Task: estimate the DFT-r2SCAN result for Cr₃N (P6₃22) (-4.5% biaxial strain in (0001), no Poisson relaxation).
Answer: lowest ω_opt(Γ) (< 0 if imaginary) 154.3 1/cm

Q: What does DFT-PBEsol give for Rb₂Ag₂HfS₄ (C222)?
A: The lowest ω_opt(Γ) (< 0 if imaginary) is 28.53 1/cm, the mean electronic dielectric constant ε∞ is 4.756 and the n∞ (orientational average) is 2.181.

Task: estimate the MACE-MPA-0 (machine-learned potential) result for Pb₃Hf₂ZrO₉ (P3m1).
Answer: lowest ω_opt(Γ) (< 0 if imaginary) 30.72 1/cm

Q: What does DFT-r2SCAN give for ordered GaP₀.₂₅Sb₀.₇₅ (P4̄m2)?
A: The lowest ω_opt(Γ) (< 0 if imaginary) is 53.06 1/cm, the mean phonon thermal conductivity κph at a temperature of 300 K is 19.42 W/(m K), the lattice contribution to the thermal conductivity normal to the c axis at 300 K is 21.18 W/(m K), the c-axis lattice thermal conductivity at 300 K is 15.91 W/(m K) and the mean κ_lat of the monoisotopic crystal at T = 300 K is 19.84 W/(m K).

Q: What does PET-MAD-S 1.6 (machine-learned potential) give for Y₄Au₃Zn (P4/mmm)?
A: The lowest ω_opt(Γ) (< 0 if imaginary) is 39.36 1/cm.

Task: estimate the PET-OMAD-S (machine-learned potential) result for Pb₄S₂SeTe (I4̄m2).
Answer: lowest ω_opt(Γ) (< 0 if imaginary) -40.11 1/cm

Q: What does DFT-r2SCAN give for ZrWCoSi₂ (I4̄m2) (+3% biaxial strain in (110), no Poisson relaxation)?
A: The lowest ω_opt(Γ) (< 0 if imaginary) is 107.6 1/cm.

Task: estimate the DFT-PBEsol result for LuInAl₂O₆ (P3̄m1).
Answer: lowest ω_opt(Γ) (< 0 if imaginary) 85.46 1/cm, mean electronic dielectric constant ε∞ 3.983, n∞ (orientational average) 1.996 and birefringence (ne − no) -0.061

Task: estimate the DFT-PBEsol result for Hf₂AlSi₂ (Immm) ((010) in-plane biaxial strain of -1.6%).
Answer: lowest ω_opt(Γ) (< 0 if imaginary) 91.26 1/cm

Task: estimate the DFT-HSE06 result for Ta₂Pt₃ (I4/mmm).
Answer: lowest ω_opt(Γ) (< 0 if imaginary) 65.53 1/cm

Q: What does PET-MAD-S 1.6 (machine-learned potential) give for HfRh₄Zn₂Al (P4/mmm)?
A: The lowest ω_opt(Γ) (< 0 if imaginary) is 115.3 1/cm.

Q: What does DFT-PBEsol give for beta-Ge₃N₄ (P6₃/m)?
A: The lowest ω_opt(Γ) (< 0 if imaginary) is 105.0 1/cm, the mean electronic dielectric constant ε∞ is 5.184, the n∞ (orientational average) is 2.277 and the birefringence (ne − no) is 0.026.
In experiments on Ge3N4 (Fd-3m), the refractive index is 2.4 (Brillouin scattering combined with laser ultrasonics).

Q: What does optB88-vdW give for YSeI (Pmmn) ((001) in-plane biaxial strain of -1%)?
A: The lowest ω_opt(Γ) (< 0 if imaginary) is 40.50 1/cm.

Q: What does DFT-r2SCAN give for KBSiS₄ (I4̄)?
A: The lowest ω_opt(Γ) (< 0 if imaginary) is 76.13 1/cm, the mean phonon thermal conductivity κph at a temperature of 300 K is 2.437 W/(m K), the lattice contribution to the thermal conductivity normal to the c axis at 300 K is 2.802 W/(m K), the c-axis lattice thermal conductivity at 300 K is 1.707 W/(m K) and the mean κ_lat of the monoisotopic crystal at T = 300 K is 2.442 W/(m K).

Task: estimate the EAM (force field) result for Fe2Pt (Fd-3m).
Answer: lowest ω_opt(Γ) (< 0 if imaginary) 60.06 1/cm

Task: estimate the DFT-HSE06 result for CaCoGeSi₂ (I4mm).
Answer: lowest ω_opt(Γ) (< 0 if imaginary) 103.2 1/cm